Within PET-OMat-S (machine-learned potential), Ti3SiO8 (space group C2/m) (ε_biax = +0.8% in the (001) plane) is found to have an atomic volume of 10.1 A^3/atom.
Cd3PbS3Se (space group P3m1) was studied in HSE06, where its calculated band gap equals 2.01 eV.
Within WC, ordered ZnS0.5Se0.5 (space group R-3m) is found to have an electronic density of states near the Fermi level (within about 0.2 eV) of 0.228 states/eV per atom and a Fermi velocity averaged over the Fermi surface of 4.060 10⁵ m/s.
Mo3Sn (space group P63/mmc) was studied in SevenNet-0 (machine-learned potential), where its lowest ω_opt(Γ) (< 0 if imaginary) equals -65.03 cm^-1.
Within GGA-PBEsol, CsW3O9 (space group P6/mmm) (+1% strain applied along the [0001] axis) is found to have an electronic density of states near the Fermi level (within about 0.4 eV) of 0.121 states/eV per atom, a strain-induced change in total energy of 2.211 meV/atom and a σ (uniaxial, tension positive) of 5.346 GPa.
Ba2FeTaO6 (space group P4/mmm) was studied in rev-vdW-DF2+U (remark: not the ground state), where its highest spin moment of any atom equals 4.282 Bohr magnetons.
Within PET-MAD-S 1.6 (machine-learned potential), ordered CdS0.5Se0.5 (space group P4/mmm) (ε_biax = +1% in the (001) plane) is found to have a strain-induced change in total energy of 1.701 meV/atom and an average of the two in-plane principal stresses (tension taken as positive) of 1.234 GPa.
ordered Mg0.6Cd0.4O (space group I4/mmm) was studied in GGA-PBE, where its directionally averaged hole effective mass (harmonic mean) equals 0.696 m₀.
tetragonal copper monoiodide was studied in PET-OMAD-S+D3(BJ) (machine-learned potential) (remark: without LO-TO splitting), where its top zone-centre optical mode equals 177 cm^-1. In experiments on CuI (F-43m), the highest zone-centre phonon is 133 cm⁻¹ (single crystal, 80 K, Raman).
Within GGA-PBE, Li2ScTaSe4 (space group P2/m) is found to have an atomic volume of 19.5 A^3/atom.
Within GGA-PBE, Ni5Au2 (space group C2/m) (ε_biax = -2% in the (001) plane) is found to have an atomic volume of 12.7 A^3/atom.
Mo (space group P63/mmc) was studied in MS2, where its Fermi-level density of states equals 1.200 states/eV per atom, its Fermi velocity averaged over the Fermi surface equals 5.489 10⁵ m/s and its energy relative to bcc equals 480.1 meV/atom.
Within HSEsol, Cu2Ga2S3Se (space group C2) (C2 configuration, 42% heteroatomic pairs) (remark: doubtful: it includes the strain energy of another functional's geometry) is found to have a total energy with respect to the C2 configuration with 50% unlike-atom pairs of 3.578 meV/atom.
Cr3MnGaSn (space group P4mm) was studied in PET-OMat-S (machine-learned potential) (remark: without LO-TO splitting), where its top zone-centre optical mode equals 316 cm^-1.
Within GGA-PBEsol, Na4NiPdAs4 (space group C2/m) is found to have a calculated band gap of 0.00 eV.
Within r²SCAN, CdVO3 (space group Cmcm) (relaxed from Cmcm) is found to have an atomic volume of 16.3 A^3/atom. In the lab, CdVO3 (Pnma) shows a volume of 13.39 Å³/atom (diffraction).
Within LDA, NiCu (space group Fdd2) (remark: doubtful: it includes the strain energy of another functional's geometry) is found to have a ΔE relative to the P-6m2 configuration of 16.99 meV/atom.
Within GGA-PBE, IrPt2NiSi4 (space group Pm) (ε_biax = +1.5% in the (100) plane) is found to have an electronic density of states near the Fermi level (within about 0.2 eV) of 0.258 states/eV per atom.
L12 Ni3Mn (space group Pm-3m) was studied in LDA, where its total magnetic moment per atom equals 1.17 μB/atom. As measured, it has a saturation moment per atom of 1.015 μB (ordered, annealed 3 weeks at 470 C, extrapolated to infinite field and 0 K, specific magnetization).
TaSiC2 (space group Pm) (ε_biax = +2% in the (001) plane) was studied in MACE-MPA-0 (machine-learned potential), where its strain-induced change in total energy equals 8.511 meV/atom and its average of the two in-plane principal stresses (tension taken as positive) equals 5.335 GPa.
Within GGA-PBE, Cd2Zn2S3Se (space group Pm) (remark: without LO-TO splitting) is found to have a top zone-centre optical mode of 298 cm^-1.
Within rev-vdW-DF2, PbGe3Se4 (space group Pm) (ε_biax = +1.5% in the (001) plane) is found to have a calculated Eg^dir of 0.763 eV.
MgB2ZrO6 (space group R-3) (ε_biax = -0.75% in the (0001) plane) was studied in GLLB-SC, where its me* equals 2.18 m₀.
Within GGA-PBE, InGa3B4O12 (space group R32) (-1.6% biaxial strain in the (0001) plane) is found to have a strain-induced change in total energy of 7.506 meV/atom and an average of the two in-plane principal stresses (tension taken as positive) of -7.473 GPa.